Calculated properties

monoclinic Pb3Sn3S2Te4 (#6), under uniaxial strain of +1% in the [100] direction / DFT (PBEsol) / volume 29.9 Å³ per atom
monoclinic ordered Cd0.8Hg0.2S0.4Te0.6 (#8) / DFT (PBEsol) / volume 30.2 Å³ per atom
orthorhombic ordered ZnS0.5Se0.5 (#59) / DFT (PBEsol) / volume 17.1 Å³ per atom
ZrNi5Ag2 (I4/mmm) / DFT (r2SCAN) / volume 13.3 Å³ per atom
hexagonal PdSrAs (#187) / DFT (r2SCAN) / volume 23.8 Å³ per atom
Ti3Si (Fm-3m) / DFT (PBEsol) / volume 15.0 Å³ per atom
delta-GaSe (P63mc), -1.2% uniaxial strain along [1-100] / PET-OMAD-S+D3(BJ) (machine-learned potential) / volume 22.7 Å³ per atom; vs measured: unstrained GaSe (P63mc): volume = 24.41 Å³/atom (diffraction)
Mg7S5Se2 (R-3m), -2.4% biaxial strain in the (0001) plane / hybrid DFT (HSE06) / volume 17.6 Å³ per atom
tetragonal Pd4CoFe3 (#123) / DFT (PBEsol) / volume 13.0 Å³ per atom
C14H8Se2 (P21/c) / HSE06+D3(BJ) / volume 11.4 Å³ per atom; vs measured: volume = 12.07 Å³/atom (298 K, diffraction)
tetragonal AlAu5 (#123), (001) biaxial strain, ε = +0.8% / hybrid DFT (HSE06) (remark: doubtful: it relaxed to a cell whose proportions differ from the given one's by over 8%) / volume 17.1 Å³ per atom
tetragonal In8Cd (#139), pressure: 2 GPa / SCAN+rVV10 / volume 24.1 Å³ per atom
rhombohedral AlIrBa2 (#160) / hybrid DFT (HSE06) / volume 37.3 Å³ per atom
IrMn3Ag2 (Pm) / PET-OMat-S (machine-learned potential) (remark: doubtful) / volume 15.8 Å³ per atom
RhCu6Pt (P-6m2) / hybrid DFT (HSE06) / volume 12.6 Å³ per atom
rhombohedral Ga5N4P (#160) / DFT (r2SCAN) / volume 13.0 Å³ per atom
NbAlMo6 (P4/mmm), +4.5% biaxial strain in the (001) plane / PET-OMat-S (machine-learned potential) / volume 16.7 Å³ per atom
orthorhombic Ta2TiGe6 (#21), under uniaxial strain of +1.6% in the [001] direction / DFT (r2SCAN) / volume 16.1 Å³ per atom
FeRh2S4 (P-1), -1% uniaxial strain along [001] / PET-OMat-S (machine-learned potential) / volume 16.1 Å³ per atom
rhombohedral SbInF6 (#148), (0001) biaxial strain, ε = -1.5% / hybrid DFT (HSE06) (remark: doubtful: it relaxed to a cell whose proportions differ from the given one's by over 8%) / volume 18.3 Å³ per atom
monoclinic TaVO4 (#13) / HISS / volume 10.8 Å³ per atom
trigonal HgZn5Se3Te3 (#156), pressure: 0.5 GPa / MACE-MPA-0 (machine-learned potential) / volume 27.6 Å³ per atom
tetragonal Ag2PtY3 (#123) / DFT (r2SCAN) / volume 22.9 Å³ per atom
hexagonal Zr4ZnC2Bi (#187) / vdW-DF-cx / volume 17.6 Å³ per atom
orthorhombic ordered Hf0.5Ti0.5Si2 (#22), (001) biaxial strain, ε = +1.2% / DFT (PBEsol) / volume 15.1 Å³ per atom
orthorhombic BiY4Sb3 (#65), pressure: 2 GPa / DFT (r2SCAN) / volume 29.4 Å³ per atom
IrRhIn4 (P4/mmm) / DFT (r2SCAN) / volume 21.3 Å³ per atom
orthorhombic Pb3Mg2S3Se2 (#44) / MACE-MPA-0 (machine-learned potential) / volume 24.9 Å³ per atom
tetragonal Mg5Ag (#140) / hybrid DFT (HSE06) / volume 22.8 Å³ per atom
hexagonal V5Ge3 (#193), (0001) biaxial strain, ε = -1.5% / DFT (PBEsol) / volume 13.3 Å³ per atom; vs measured: unstrained V5Ge3 (P63/mcm): volume = 14.23 Å³/atom (diffraction)
monoclinic C4H8N2O3 (#4), pressure: 3 GPa / MACE-MPA-0+D3(BJ) (machine-learned potential) / volume 7.5 Å³ per atom; vs measured: C4H8N2O3 (P21) at ambient pressure: volume = 8.03 Å³/atom (90 K, diffraction)
CuAu-ordered InGaSb2 (P-4m2) / DFT (PBEsol) / volume 31.5 Å³ per atom